Cs2RuCl5Br (I4mm)
functional: DFT-PBEsol
net moment: 0.2 μB/atom

Cu$_5$Al$_6$ (Immm, No. 71)
functional: DFT-PBEsol
density of states within about 0.4 eV of the Fermi level: 0.273 states/eV per atom

Mo$_3$NbW$_2$Ag$_2$ (Pmm2, No. 25), under 3 GPa
functional: DFT-PBEsol
volume: 16 Å³/atom

ZnPb$_3$Se$_2$Te$_2$ (Cmmm, No. 65)
functional: DFT-r2SCAN
energy of formation: -0.5 eV/atom

CoNi$_2$Sn$_3$ (P$\bar{3}$m1, No. 164)
functional: DFT-PBEsol
remark: without LO-TO splitting
top optical phonon: 171 cm-1

MoPd$_7$Pt (Imm2, No. 44)
functional: DFT-PBEsol
calculated band gap: 0.0 eV

RuTi3Al4 (P4/mmm), on the lattice of RuCu3Al4
functional: DFT-HSE06
elastic constant C33: 263.6 GPa
elastic constant C44: 148.1 GPa
Poisson's ratio (Hill average): 0.392
longitudinal speed of sound in a polycrystal: 7.472 km/s
transverse speed of sound in a polycrystal: 3.148 km/s
elastic Debye temperature: 449.0 K

C$_2$H$_8$ClN$_5$O (P$\bar{1}$, No. 2), uniaxial strain ∥ [001]: -1.5%
functional: r2SCAN+D3(BJ)
longest distance from N to its first shell of neighbours: 1.390 Å
mean transverse strain: 0.574 %

Li$_7$Mn$_5$O$_{12}$ (P2/m, No. 10), -1% (100) biaxial strain
functional: DFT-HSE06
density of states within about 0.4 eV of the Fermi level: 0.075 states/eV per atom
spin polarisation near the Fermi level: -100 %
largest spin moment on one atom: 2.261 μB

Cu4InSn2Sb (I4/mmm)
functional: DFT-HSE06
energy of formation: 0.2 eV/atom

MnP-type PdSi
functional: DFT-r2SCAN
volume: 15 Å³/atom
experiment: volume 14.65 Å³/atom (diffraction)

InGa6As7 (R3m)
functional: DFT-r2SCAN
mean electron mass: 0.04 m_e

Mn$_3$Fe$_3$Co$_2$Pt$_2$ (P4mm, No. 99)
functional: DFT-PBEsol
remark: doubtful
largest spin moment on one atom: 3.224 μB

Mn$_3$Si (Pm$\bar{3}$n, No. 223), under 6 GPa
functional: HISS
calculated band gap: 0.0 eV
experiment: Mn3Si (Fm-3m) at ambient pressure: band gap 0 eV (metallic, no gap)

Ge$_3$PO$_4$F$_3$ (P1, No. 1)
functional: evGW@r2SCAN
calculated smallest direct gap: 7.647 eV

Nb$_8$Ni$_3$Pd (C2/m, No. 12)
functional: MACE-MPA-0 (machine-learned potential)
remark: without LO-TO splitting
top optical phonon: 213 cm-1